Calculated properties

With r²SCAN, we obtain for L12 TiAl3 (No. 221) a K_0 of 116 GPa. When TiAl3 (I4/mmm) is measured, the bulk modulus is 97 GPa (ultrasonic pulse echo).
Calculations on YGaTeO6 (P-31c) with r²SCAN yield a K_0 of 161 GPa.
With r²SCAN, we obtain for SnGeTe3 (P21/c) a K_0 of 16 GPa.
Calculations on BaGe2P2 (P42mc) with r²SCAN yield a K_0 of 54 GPa.
With r²SCAN, we obtain for Li2Ag5Cd (Pbam) a K_0 of 73 GPa.
With r²SCAN, we obtain for Sr2Pd4In3 (No. 64) a K_0 of 79 GPa.
Calculations on Ba2BiInO6 (No. 225) with r²SCAN yield a K_0 of 132 GPa.
With r²SCAN, we obtain for MgPd6In (No. 225) a K_0 of 153 GPa.
With r²SCAN, we obtain for NaNi5As3 (No. 63) a K_0 of 121 GPa.
With GGA-PBEsol, we obtain for Co2AsTe2 (No. 194) a K_0 of 74 GPa.
With r²SCAN, we obtain for PdTl (No. 194) a K_0 of 86 GPa.
With r2SCAN+rVV10, we obtain for Li2MgSiSe4 (No. 31) a K_0 of 38 GPa.
Calculations on Sc2Mg3Ru (P4/mmm) with r²SCAN yield a K_0 of 60 GPa.
Calculations on CaRhIn (No. 62) with r2SCAN+rVV10 yield a K_0 of 81 GPa.
With r2SCAN+rVV10, we obtain for CaY2Pd2 (No. 148) (spin polarization neglected) a K_0 of 65 GPa.
With r2SCAN+rVV10, we obtain for AgBiTe2 (R-3m) a K_0 of 56 GPa.